{"compound": "TaNiSi", "space_group": "P-62m", "system": "on the lattice of ZrNiSi", "method": "DFT-PBEsol", "density of states within about 0.2 eV of the Fermi level [states/eV per atom]": 0.843}
{"compound": "Al4As3InN2", "space_group": "I-4m2", "method": "PET-OMAD-S (machine-learned potential)", "bulk modulus [GPa]": 95}
{"compound": "CGa2Ti6", "space_group": "P4/mmm", "system": "+2% [001] uniaxial strain", "method": "PET-MAD-S 1.6 (machine-learned potential)", "energy relative to the unstrained cell [meV/atom]": 1.550, "uniaxial stress, positive in tension [GPa]": 1.645}
{"compound": "3R-molybdenum(IV) selenide", "space_group": "R3m", "system": "-3% [11-20] uniaxial strain", "method": "PBEsol+DMFT", "largest lasting moment of a d shell in the paramagnet [μB]": 0.040, "largest instantaneous moment of a d shell [μB]": 1.745}
{"compound": "GeSiN2O", "space_group": "Cm", "method": "DFT (r2SCAN)", "lattice constant a [Å]": 10.17, "lattice constant b [Å]": 2.977, "lattice constant c [Å]": 4.771, "density [g/cm³]": 3.749, "mean distance to the nearest neighbour [Å]": 1.696, "β of the conventional cell [°]": 117.4}
{"compound": "scheelite-type calcium molybdenum oxide", "method": "PET-MAD-S 1.6 (machine-learned potential)", "mean lattice thermal conductivity at 300 K [W/(m K)]": 3.347, "lattice thermal conductivity across the c axis at 300 K [W/(m K)]": 3.561, "lattice thermal conductivity along the c axis at 300 K [W/(m K)]": 2.920, "mean lattice thermal conductivity at 300 K with a single isotope of each element [W/(m K)]": 3.388, "experimental value": "thermal conductivity 3.97 W/(m K) (298 K), thermal conductivity 3.95 W/(m K) (in the basal plane, 295 K, quoted from Flournoy and Brixner 1965), thermal conductivity 3.8 W/(m K) (tetragonal, along c, 300 K)"}
{"compound": "AlF6Y", "space_group": "Fm-3m", "method": "HSE06+BSE", "binding energy of the lowest direct exciton [eV]": 2.317, "energy of the lowest bright exciton [eV]": 8.067, "refractive index at 589 nm with excitons": 1.451}
{"compound": "Al9NbTa2", "space_group": "Fmmm", "method": "hybrid DFT (HSE06)", "density of states within about 0.4 eV of the Fermi level [states/eV per atom]": 0.125}
{"compound": "CdO5Ti2", "space_group": "Cmcm", "method": "SevenNet-0 (machine-learned potential)", "volume [Å³ per atom]": 15.2}
{"compound": "Se4WZn", "space_group": "C2/c", "method": "rVV10", "volume [Å³ per atom]": 25.9}
{"compound": "OTi3", "space_group": "R-3c", "method": "vdW-DF2", "formation energy [eV per atom]": -1.47}
{"compound": "wurtzite gallium(III) phosphide", "method": "DFT (r2SCAN)", "remark": "doubtful: two programs disagree under PBEsol", "lattice thermal conductivity along the c axis at 300 K [W/(m K)]": 112.7, "experimental value": "GaP (F-43m): thermal conductivity 110 W/(m K) (300 K)"}
{"compound": "Al2Mo3TaTi2", "space_group": "C2", "method": "optB88-vdW", "density of states within about 0.2 eV of the Fermi level [states/eV per atom]": 1.158}
{"compound": "AuBa2P", "space_group": "Fm-3m", "system": "ε_biax = +1.5% in the (111) plane", "method": "DFT-PBEsol", "energy relative to the unstrained cell [meV/atom]": 3.115, "mean in-plane stress, positive in tension [GPa]": 1.127}
{"compound": "Al9Pt2Sr", "space_group": "P6/mmm", "system": "lattice fixed to that of SrCo2Al9", "method": "DFT-PBEsol", "calculated band gap [eV]": 0.00}
{"compound": "AgCdSr2", "space_group": "Amm2", "system": "lattice fixed to that of Sr2AgZn", "method": "DFT (r2SCAN)", "remark": "without LO-TO splitting", "highest zone-center phonon [cm⁻¹]": 134}
{"compound": "cinnabar (mercuric sulfide)", "system": "ε_biax = -3% in the (10-10) plane", "method": "MACE-MPA-0+D3(BJ) (machine-learned potential)", "volume [Å³ per atom]": 23.1, "experimental value": "unstrained HgS (P3221): volume 23.55 Å³/atom (diffraction)"}
{"compound": "Ge8Pb3Sn", "space_group": "Pmm2", "method": "PET-MAD-S 1.6 (machine-learned potential)", "bulk modulus [GPa]": 50}
{"compound": "Sn2TiS3Se3", "space_group": "P3m1", "system": "at 1 GPa", "method": "DFT (LDA)", "volume [Å³ per atom]": 21.5}
{"compound": "MgPSb3Si2Zn", "space_group": "P1", "system": "-1.6% [001] uniaxial strain", "method": "DFT (r2SCAN)", "energy relative to the unstrained cell [meV/atom]": 1.806, "uniaxial stress, positive in tension [GPa]": -1.364}
{"compound": "Al2AsIn2NSb2", "space_group": "Fmm2", "method": "MACE-MPA-0 (machine-learned potential)", "remark": "doubtful: it relaxed to a cell whose proportions differ from the given one's by over 8%", "lowest optical phonon at the zone centre (negative if imaginary) [cm⁻¹]": 53.32}
{"compound": "ordered Mg0.75Zn0.25O", "space_group": "R-3m", "system": "uniaxial ε_[1-100] = +1.6%, ε⊥ = 0", "method": "DFT-PBEsol", "lowest optical phonon at the zone centre (negative if imaginary) [cm⁻¹]": 117.8}
{"compound": "Ag3AsS4 (silver tetrathioarsenate)", "space_group": "I-42m", "method": "r2SCAN+SOC", "calculated band gap [eV]": 0.74}
{"compound": "LaScSe2", "space_group": "P4/mmm", "method": "hybrid DFT (HSE06)", "elastic constant C13 [GPa]": 23.75, "elastic constant C33 [GPa]": 185.6, "elastic constant C44 [GPa]": 11.15, "Poisson's ratio (Hill average)": 0.338}
{"compound": "Cl2Cs2I2Pb", "space_group": "I4/mmm", "method": "DFT-PBEsol", "remark": "doubtful: two programs disagree under PBEsol", "mean electronic relative permittivity": 3.863, "long-wavelength refractive index (mean over directions)": 1.966}
{"compound": "Ag2Fe2SeTe3", "space_group": "C2", "method": "DFT-PBEsol", "remark": "not the ground state", "lowest optical phonon at the zone centre (negative if imaginary) [cm⁻¹]": 24.42}
{"compound": "ordered InAs0.8Sb0.2", "space_group": "I-4m2", "method": "DFT-PBEsol", "volume [Å³ per atom]": 29.5}
{"compound": "Na2CuNbS4", "space_group": "I-42m", "method": "mBJ", "remark": "doubtful", "electron effective mass [electron masses]": 1.12}
{"compound": "wurtzite mercuric telluride", "method": "DFT (r2SCAN)", "lattice constant a [Å]": 4.641, "lattice constant c [Å]": 7.624, "density [g/cm³]": 7.664, "mean distance to the nearest neighbour [Å]": 2.846, "mean distance from Hg to its 4 nearest neighbours [Å]": 2.848, "experimental value": "HgTe (coloradoite, F-43m): density 8.07 g/cm³ (natural mineral)"}
{"compound": "Mg2Pd2Zn", "space_group": "Immm", "method": "DFT-PBEsol", "remark": "without LO-TO splitting", "highest zone-center phonon [cm⁻¹]": 301}
{"compound": "AlRhTi", "space_group": "P63/mmc", "method": "DFT (r2SCAN)", "density [g/cm³]": 6.720, "mean distance to the nearest neighbour [Å]": 2.567, "lattice constant a [Å]": 4.408, "lattice constant c [Å]": 5.221, "mean distance from the Rh site to its 11 nearest neighbours [Å]": 2.729}
{"compound": "HfSiZr", "space_group": "P4/nmm", "system": "lattice fixed to that of HfTiSi", "method": "HISS", "calculated band gap [eV]": 0.00}